## 3R-gallium selenide, 2D sheet, 3 layers
r²SCAN+D3(BJ) results
ionization potential: 5.6 eV
lab value: GaSe (P-6m2): ionisation energy 5.4 eV (ultraviolet photoemission in ultrahigh vacuum)

## SnGe3Si12 in P1
DFT (PBEsol) results
lattice constant a: 3.921 Å
lattice constant b: 8.755 Å
lattice constant c: 10.37 Å

## sederholmite (nickel selenide), cobalt at the nickel position, 1 in 16
DFT (PBEsol) results
substitution energy: 0.2 eV

## (110) CsCl-type cobalt monosilicide surface in Pm-3m, 11.8 Å film
DFT (PBE) results
magnetic moment: 0.2 μB/atom

## tantalum vanadium carbide Ta2VC3 in Immm, (010)-oriented surface, 8.7 Å film
DFT (PBE) results
work function: 3.9 eV

## Al2O3 (alumina) in R3m, (11-20)-oriented surface, 4.5 Å film
HSE06@PBE results
electron affinity: 3.1 eV
lab value: Al2O3 (phase not stated): electron affinity 1.92 eV

## Ti2GeSi3 in C2, As substituting for Si (next to 5 Si and 5 Ti), 8.33% As
DFT-LDA results
density of states within about 0.4 eV of the Fermi level: 0.340 states/eV per atom

## Sn2S3Se in C2/m, sheet, 1 layer
PBE0 results
ionization potential: 7.1 eV

## Sc4InN5 in R-3m
DFT-LDA results
remark: doubtful
mean electronic relative permittivity: 10.86
long-wavelength refractive index (mean over directions): 3.295

## IrRuRh3NiAl6 in Fmmm
SevenNet-l3i5 (machine-learned potential) results
shear modulus (Hill average): 56.47 GPa
Young's modulus (Hill average): 154.6 GPa
highest zone-centre vibration of the computed cell: 344.1 cm⁻¹
energy of mixing from Ru2Rh3NiAl6 and Ir2Rh3NiAl6 in the Pmmm structure: -3.423 meV/atom
Poisson's ratio (Hill average): 0.368
longitudinal speed of sound in a polycrystal: 5.643 km/s

## (11-20) Mg2PBr surface in R3m, 12.7 Å film
DFT (PBE) results
ionization potential: 5.1 eV

## LaPt2GeSi in Pmm2
r2SCAN meta-GGA results
remark: doubtful: it includes the strain energy of another functional's geometry
formation energy: -1.1 eV/atom

## tin cadmium telluride SnCd2Te3 in I4/mmm, (100)-oriented surface, 6.6 Å film
DFT (PBE) results
work function: 4.6 eV

## molybdenum tungsten silicide MoWSi4 in Cmmm, (100)-oriented surface, 4.5 Å film
DFT (PBEsol) results
work function: 4.3 eV

## indium gallium selenide InGaSe2 in Pm, 2D sheet, 2 layers
r²SCAN+D3(BJ)-ATM results
ionization potential: 5.8 eV

## monoclinic indium monoselenide in C2/m, 2D sheet, 1 layer
r²SCAN+D4 results
cleavage energy: 0.3 J/m2